Calculated properties

formula; symmetry; system; theory; remark; highest zone-center phonon [cm⁻¹]; measured
Co2Cu7; P-31m; -; EAM (force field); without LO-TO splitting; 251; -
PbSn2ZnSe4; P4mm; -; PET-MAD-S 1.6 (machine-learned potential); without LO-TO splitting; 184; -
EuNiSn3; I4mm; -; PET-OMat-S (machine-learned potential); without LO-TO splitting; 226; -
Cd5HgS4Se2; P3m1; -; SevenNet-0 (machine-learned potential); without LO-TO splitting; 268; -
C4H10F4GeS2; P2_1/c; under 3 GPa pressure; SevenNet-0+D3(BJ) (machine-learned potential); without LO-TO splitting; 3139; -
chlorine (Cl); Cmce; under 3 GPa pressure; vdW-DF-cx; without LO-TO splitting; 431; Cl (Cmce) at ambient pressure: highest zone-centre phonon = 539 cm⁻¹ (Raman spectroscopy)
HfAu2; I4/mmm; under 3 GPa pressure; PBEsol; without LO-TO splitting; 154; -
MnRu2PdCo2; P4mm; -; SevenNet-l3i5 (machine-learned potential); "not the ground state; without LO-TO splitting"; 380; -
ZnSiPBi; Cc; -; PBEsol; without LO-TO splitting; 447; -
BaCaBi; P4/nmm; -; PBEsol; without LO-TO splitting; 193; -
Li2CdTl; F-43m; -; LDA; without LO-TO splitting; 312; -
Fe5IrSi2; P-4m2; -; SevenNet-l3i5 (machine-learned potential); without LO-TO splitting; 375; -
LaPdPb; P-6m2; -; PBEsol; without LO-TO splitting; 150; -
IrPTe; P21/c; -; PET-MAD-S 1.6 (machine-learned potential); without LO-TO splitting; 403; -
C27H20OS2; P-1; -; rVV10; without LO-TO splitting; 3142; -
AgPt2CoAl4; Cmmm; -; SevenNet-l3i5 (machine-learned potential); "doubtful: it relaxed to a cell whose proportions differ from the given one's by over 8%; without LO-TO splitting"; 320; -
ZrGa12; Fm-3m; -; HISS; without LO-TO splitting; 331; -
BaBi2HfO6; R3; -; MACE-MPA-0+D3(BJ) (machine-learned potential); without LO-TO splitting; 576; -
Ta2NbGe3C6; P3m1; -; PBEsol; without LO-TO splitting; 687; -
Na2ScPSe2S2; P2/m; -; PET-MAD-S 1.6 (machine-learned potential); without LO-TO splitting; 340; -
Y4Ir7Si6; Im-3m; -; PET-OMAD-S (machine-learned potential); without LO-TO splitting; 380; -
C10H8I2N2Pt; C2/c; at 4 GPa; rVV10; without LO-TO splitting; 3137; -
cesium hexafluoroosmate(V) (CsOsF6); R-3m; -; LDA; without LO-TO splitting; 690; -
ZnHgSSe; P3m1; -4.5% biaxial strain in the (10-10) plane, other dimensions held; PBEsol; without LO-TO splitting; 343; -
MgInCoCl6; P312; -; MACE-MPA-0 (machine-learned potential); without LO-TO splitting; 296; -
CaCoNiGa2; P4_2/mmc; -; PBEsol; without LO-TO splitting; 277; -
ordered PbGe0.25Si1.75; P3m1; -; PET-OMat-S (machine-learned potential); without LO-TO splitting; 495; -
vacancy-ordered double perovskite cesium hexachloroplatinate; Fm-3m; uniaxial strain ∥ [110]: -0.8%; PBEsol; without LO-TO splitting; 334; unstrained Cs2PtCl6 (Fm-3m): highest zone-centre phonon = 335 cm⁻¹ (powder, Raman)
C22H2F10O2Se3; P-1; -; SevenNet-l3i5+D3(BJ) (machine-learned potential); without LO-TO splitting; 3168; -
Ca2BiI; P4/mmm; -; PBEsol; without LO-TO splitting; 175; -
Pb2MgS3; I4/mmm; -; MACE-MPA-0 (machine-learned potential); without LO-TO splitting; 304; -
Y2MnRu2; Immm; -; PBEsol; without LO-TO splitting; 208; -